formula	symmetry	case	expt.	method	remark	result
Cu2Sn	P4/nmm	Ge-for-Sn substitution, substitution level 1/8	-	DFT (r2SCAN)	-	lattice parameter a 3.882 angstrom; c 6.150 angstrom; average distance from the impurity site to the 9 nearest atoms 2.641 angstrom; ΔV_atom/V_atom -1.582 %
Cu6MnO8	I4/mmm	Bi-for-Cu substitution, substitution level 1/12	-	DFT (r2SCAN)	-	lattice parameter a 6.456 angstrom; c 9.096 angstrom; average distance from the impurity site to the 4 nearest atoms 2.167 angstrom; ΔV_atom/V_atom 2.900 %
WAl5	P6322	Pb-for-Al substitution (site 1 of 3), substitution level 1/40	-	DFT (r2SCAN)	-	lattice parameter a 4.906 angstrom; c 8.859 angstrom; average distance from the impurity site to the 12 nearest atoms 2.886 angstrom; ΔV_atom/V_atom 1.841 %
Sc3GaN4	Pmmm	Zr-for-Sc substitution (site 3 of 4), x_Zr = 16.7%	-	DFT (r2SCAN)	-	lattice parameter a 3.145 angstrom; b 4.478 angstrom; c 12.57 angstrom; average distance from the impurity site to the 6 nearest atoms 2.229 angstrom; ΔV_atom/V_atom 1.106 %
calcium scandium oxide	Cmcm	Y-for-Ca substitution, substitution level 1/6	-	DFT (r2SCAN)	-	lattice parameter a 3.110 angstrom; b 10.27 angstrom; c 10.34 angstrom; average distance from the impurity site to the 6 nearest atoms 2.338 angstrom; ΔV_atom/V_atom -0.316 %
α-niobium subcarbide	Pnma	W-for-Nb substitution (site 2 of 2), substitution level 1/16	-	DFT (r2SCAN)	-	lattice parameter a 10.94 angstrom; b 3.084 angstrom; c 4.957 angstrom; average distance from the impurity site to the 3 nearest atoms 2.148 angstrom; ΔV_atom/V_atom -0.971 %
Mg2PtSn	P4/mmm	-	-	DFT (r2SCAN)	-	lattice parameter a 3.123 angstrom; c 7.874 angstrom; volumetric mass density 7.836 g cm⁻³; average nearest-neighbor distance 2.825 angstrom; smallest interatomic separation 2.726 angstrom
BaSn2F5I	Pmma	-	-	DFT (r2SCAN)	-	lattice parameter a 9.256 angstrom; b 4.252 angstrom; c 9.382 angstrom
In3Ga	Fmmm	-	-	DFT-PBEsol	doubtful: the k-mesh, or the interpolation on it, may be too coarse	lattice parameter a 6.590 angstrom; b 6.600 angstrom; c 8.704 angstrom; average nearest-neighbor distance 3.189 angstrom
CaIrO3	Cmcm	Al substituting for Ir, 1 in 6	-	DFT (r2SCAN)	-	lattice parameter a 3.123 angstrom; b 9.786 angstrom; c 7.249 angstrom; average distance from the impurity site to the 6 nearest atoms 1.934 angstrom; ΔV_atom/V_atom -1.618 %
Cd2Hg2STe3	P1	-	-	DFT-PBEsol	-	lattice parameter a 4.489 angstrom; b 7.756 angstrom; c 7.764 angstrom
CrFe3Sb4	P-3m1	-	-	DFT (r2SCAN)	-	lattice parameter a 4.118 angstrom; c 10.71 angstrom
Co5B2Si	Fmmm	Fe-for-Co substitution (3-fold site), substitution level 1/20	-	DFT (r2SCAN)	-	lattice parameter a 7.775 angstrom; b 7.791 angstrom; c 9.780 angstrom; average distance from the impurity site to the 3 nearest atoms 2.108 angstrom; ΔV_atom/V_atom 0.166 %
silver aluminum oxide	P63/mmc	Nb-for-Ag substitution, substitution level 1/8	-	DFT (r2SCAN)	-	lattice parameter a 2.885 angstrom; c 12.39 angstrom; average distance from the impurity site to the 2 nearest atoms 2.014 angstrom; ΔV_atom/V_atom 1.384 %
L1₂-ordered Pt3Ag	-	Re-for-Ag substitution, substitution level 1/8	-	DFT (r2SCAN)	-	lattice parameter a 3.960 angstrom; average distance from the impurity site to the 12 nearest atoms 2.748 angstrom; ΔV_atom/V_atom -0.556 %
In5Ga2AsSb6	Cm	Pb-for-Ga substitution (next to 1 As and 3 Sb), substitution level 1/6	-	DFT (r2SCAN)	-	lattice parameter a 7.873 angstrom; b 4.546 angstrom; c 25.96 angstrom; average distance from the impurity site to the 4 nearest atoms 2.920 angstrom; ΔV_atom/V_atom 1.796 %
Cu2Ti3O8	C2/m	-	-	DFT (r2SCAN)	not the ground state	lattice parameter a 9.657 angstrom; b 5.795 angstrom; c 5.113 angstrom
D019 Ti3Sn	P63/mmc	Ni substituting for Sn, 1 in 6	-	DFT (r2SCAN)	-	lattice parameter a 5.822 angstrom; c 4.745 angstrom; average distance from the impurity site to the 12 nearest atoms 2.843 angstrom; ΔV_atom/V_atom -2.329 %
cobalt arsenic sulfide	P213	Sb-for-As substitution, substitution level 1/8	-	DFT (r2SCAN)	-	lattice parameter a 5.594 angstrom; average distance from the impurity site to the 4 nearest atoms 2.435 angstrom; ΔV_atom/V_atom 2.009 %
Co2Cu5Al	Pmm2	-	-	DFT (r2SCAN)	-	lattice parameter a 2.601 angstrom; b 3.517 angstrom; c 10.25 angstrom; volumetric mass density 8.191 g cm⁻³; average nearest-neighbor distance 2.524 angstrom; average distance between Cu and its 12 nearest neighbours 2.547 angstrom
Ca2Pd3AuGa4	P-4m2	-	-	DFT (r2SCAN)	-	lattice parameter a 4.211 angstrom; c 10.77 angstrom
MgAg2GeO4	I-4	-	-	DFT-PBEsol	-	lattice parameter a 4.994 angstrom; c 8.731 angstrom; volumetric mass density 5.745 g cm⁻³; average nearest-neighbor distance 1.935 angstrom; smallest interatomic separation 1.767 angstrom
TaZn2Al5	C2/m	Ni substituting for Zn, 25% Ni	-	DFT (r2SCAN)	-	lattice parameter a 5.515 angstrom; b 5.373 angstrom; c 8.496 angstrom; average distance from the impurity site to the 12 nearest atoms 2.780 angstrom; ΔV_atom/V_atom -3.536 %
BaCaZnSb2	Cmc21	Ge-for-Sb substitution (8-fold site), substitution level 1/12	-	DFT (r2SCAN)	-	lattice parameter a 4.628 angstrom; b 18.31 angstrom; c 7.383 angstrom; average distance from the impurity site to the 8 nearest atoms 3.058 angstrom; ΔV_atom/V_atom -1.239 %
PbC2N2S2	C2/c	-	a = 9.661, b = 6.544, c = 8.253 Å (X-ray diffraction, on the paper's own axes)	hybrid DFT (HSE06)	-	lattice parameter a 9.933 angstrom; b 6.562 angstrom; c 8.350 angstrom
Y2RhNi3Ga4	C222	Pb-for-Ga substitution (site 1 of 3), substitution level 1/12	-	DFT (r2SCAN)	-	lattice parameter a 5.811 angstrom; b 5.809 angstrom; c 9.890 angstrom; average distance from the impurity site to the 4 nearest atoms 2.563 angstrom; ΔV_atom/V_atom 2.205 %
La2Y2Lu2O9	P-3m1	Hf-for-Y substitution, substitution level 1/6	-	hybrid DFT (HSE06)	-	lattice parameter a 3.716 angstrom; c 17.75 angstrom; average distance from the impurity site to the 7 nearest atoms 2.185 angstrom; ΔV_atom/V_atom -0.235 %
Nb3Si2	P4/mbm	Gd-for-Nb substitution (4-fold site), substitution level 1/18	-	DFT-PBEsol	-	lattice parameter a 6.770 angstrom; c 3.465 angstrom; average distance from the impurity site to the 4 nearest atoms 2.733 angstrom; ΔV_atom/V_atom 1.742 %
ZrNiSi2	Cmcm	-	-	DFT (r2SCAN)	-	lattice parameter a 3.700 angstrom; b 16.47 angstrom; c 3.815 angstrom; volumetric mass density 5.889 g cm⁻³; average nearest-neighbor distance 2.358 angstrom; smallest interatomic separation 2.176 angstrom
Ba2CoZnN	P4/mmm	Ir-for-Co substitution, substitution level 1/6	-	DFT (r2SCAN)	-	lattice parameter a 5.800 angstrom; c 3.563 angstrom; average distance from the impurity site to the 2 nearest atoms 1.907 angstrom; ΔV_atom/V_atom 1.294 %
PdTe	R-3m	As substituting for Te, 1 in 14	-	r²SCAN+rVV10	-	lattice parameter a 3.992 angstrom; c 19.42 angstrom; average distance from the impurity site to the 3 nearest atoms 2.440 angstrom; ΔV_atom/V_atom -1.365 %
Ba3PAs	Cmmm	Se-for-As substitution (4-fold site), substitution level 1/6	-	DFT (r2SCAN)	-	lattice parameter a 10.98 angstrom; b 15.80 angstrom; c 4.533 angstrom; ΔV_atom/V_atom 0.755 %